Computed values

CsCl-type VRu | DFT-LDA | calculated energy gap: 0.00 eV [measured: band gap 0 eV (CsCl type, a metal, no gap)]
ordered AlP0.5Sb0.5 (P-4m2, #115), +1.5% strain along [001], no Poisson relaxation | WC | calculated energy gap: 0.54 eV
zinc-blende AlAs (F-43m, #216), pressurized to 2 GPa | HSE06@PBE | calculated energy gap: 2.06 eV [measured: AlAs (F-43m) at ambient pressure: band gap 2.16 eV]
NbSiAs (P4/nmm, #129), +1% biaxial strain parallel to (001) | DFT (PBEsol) | calculated energy gap: 0.00 eV [measured: unstrained NbSiAs (P4/nmm): band gap 0 eV (a metal, no gap)]
MgGeAs2 (P3m1, #156) | SCAN | calculated energy gap: 0.00 eV
YIn2Cu3O6 (C2/m) | hybrid DFT (HSE06) | calculated energy gap: 2.41 eV
TaZr2NbN4 (P-6m2, #187) | DFT (PBE) | calculated energy gap: 0.00 eV
Pd2CuIn (P-6m2, #187) | revPBE | calculated energy gap: 0.00 eV
NbP (I4_1md, #109) | DFT-LDA | calculated energy gap: 0.00 eV [measured: band gap 0 eV (a metal, no gap)]
ZB InP, pressurized to 8 GPa | GW (G0W0@PBE) | calculated energy gap: 1.81 eV [measured: InP (zincblende, F-43m) at ambient pressure: band gap 1.34 eV (300 K)]
rock-salt KBr (Fm-3m) | DFT (PBE) | calculated energy gap: 4.32 eV [measured: band gap 7.5 eV (NaCl structure, approximate value)]
rock-salt BaSe (Fm-3m), at 4 GPa | GW (G0W0@PBEsol) | calculated energy gap: 2.85 eV [measured: BaSe (Fm-3m) at ambient pressure: band gap 3.58 eV]
NaN3 (R-3m, #166), pressurized to 7.5 GPa | PBEsol+D3(BJ) | calculated energy gap: 3.61 eV
fluorite-type SrF2 | PW91 | calculated energy gap: 6.83 eV
RbBr (Fm-3m, #225), cell parameters taken from RbI | PBE+SOC | calculated energy gap: 3.78 eV [measured: unstrained RbBr (rocksalt, Fm-3m): band gap 7.4 eV]
rhombohedral GeTe, (0001) plane strained biaxially by +1.6%, remaining dimensions unchanged | DFT (r2SCAN) | calculated energy gap: 0.70 eV [measured: unstrained GeTe (distorted rock salt, R3m): band gap 0.6 eV]
Mo2N (P4_2/mnm, #136), cell parameters taken from Ti2N | DFT (PBEsol) | calculated energy gap: 0.00 eV [measured: unstrained Mo2N (phase not stated): band gap 0 eV (a metal, no gap)]
cubic BAs, pressurized to 6 GPa | PBE0@PBE | calculated energy gap: 2.41 eV [measured: BAs (zincblende, F-43m) at ambient pressure: band gap 1.82 eV]
rock-salt MgSe (Fm-3m), at 3 GPa | hybrid DFT (HSE06) | calculated energy gap: 2.78 eV [measured: MgSe (zinc blende, F-43m) at ambient pressure: band gap 4.05 eV (300 K)]
Na2ClF (P4/mmm, #123) | DFT-LDA | calculated energy gap: 4.93 eV
half-Heusler ZrCoAs | HSEsol | calculated energy gap: 1.87 eV
hexagonal InGaO3 (P63/mmc) | DFT-LDA | calculated energy gap: 1.46 eV [measured: InGaO3 (β-Ga2O3 type, C2/m): band gap 3.3 eV (approximate)]
ordered Mg0.5Hg0.5S (P-4m2, #115), -1% strain applied along the [001] axis | MS2 | calculated energy gap: 1.49 eV
ordered In0.5Al0.5N (P3m1, #156) | DFT (PBEsol) | calculated energy gap: 0.93 eV [measured: In0.5Al0.5N (alloy, wurtzite, P63mc): optical gap 2.56 eV (film, sputtered on sapphire, degenerate n-type 10^20-10^21 cm-3, Burstein-Moss shifted)]